DFT results

crystal; symmetry; system; theory; remark; calculated electronic band gap [eV]; measured
HgMg2S2Se; P3m1, No. 156; -; DFT (PBEsol); -; 0.64; -
BaN2Zr; P4/nmm, No. 129; -; HSE06 hybrid DFT; -; 2.11; band gap 1.97 eV (polycrystal, optical absorption edge)
Cd2HgMgS4; I-42m, No. 121; under uniaxial strain of +0.8% in the [100] direction; PBE0-1/3; -; 3.38; -
AlNaO8W2; P-3m1, No. 164; with the lattice vectors of InAlW2O8; HSE06 hybrid DFT; -; 6.07; -
ZnPo; P63mc; +1% biaxial strain in the (0001) plane; DFT (PBEsol); -; 0.00; -
Ba3Lu2Se6; I4/mmm, No. 139; -; HSE06 hybrid DFT; -; 2.00; -
AgGe2Te3; C2/m, No. 12; ordered, space group Immm; mBEEF; -; 0.00; -
GaO4Ta; P-42_1m, No. 113; -; RS-DDH+SOC; -; 4.51; GaO4Ta (P2/c): band gap 4.61 eV (powder, diffuse reflectance)
CdIn2O6Si; R3, No. 146; ε = +4.5% along [0001], all other strain components zero; evGW0@r²SCAN; -; 2.59; -
AgBa4P; P2/m, No. 10; -; DFT-LDA; -; 0.00; -
In3GaP2As2; Cmm2; -; r2SCAN meta-GGA; -; 0.65; -
As2CaCu4; P4_2/mnm, No. 136; -; OFR2; -; 0.00; -
Ca3HfMn2O9; P-3m1, No. 164; with the lattice vectors of Sr3HfMn2O9; TASK; -; 1.96; -
F3P; Ama2, No. 40; 4 GPa; evGW0@PBEsol; -; 9.90; -
Hf2NiSbTi4; Pm, No. 6; +1.6% biaxial strain parallel to (100); DFT (PBEsol); -; 0.00; -
Cu4Hg5Mn; P4/mmm, No. 123; -2.4% biaxial strain parallel to (001); OFR2; -; 0.00; -
kotulskite (PdTe); P6_3/mmc, No. 194; -; HSE06 hybrid DFT; -; 0.00; band gap 0 eV (a metal, no gap)
BiLa2Te; Cmme, No. 67; -; HSE06 hybrid DFT; -; 0.00; -
NiRu5W2; Amm2, No. 38; +1% biaxial strain parallel to (001); DFT (PBEsol); -; 0.00; -
1T-NbSe2; -; under uniaxial strain of +1.2% in the [1-100] direction; PBEsol+DMFT; -; 0.00; unstrained NbSe2 (P63/mmc): band gap 0 eV (a metal, no gap)
Mn4Fe2GeSi; P-4m2; -3.6% biaxial strain in the (001) plane; WC; doubtful; 0.00; -
HfSe4Sn; Imm2, No. 44; -; MS0; -; 0.42; -
Ag6InNi3Sb; Cm, No. 8; under uniaxial strain of -0.5% in the [010] direction; r2SCAN meta-GGA; -; 0.00; -
AgCNO; P2_1/m, No. 11; 4.5 GPa; HSE06+D3; -; 4.57; -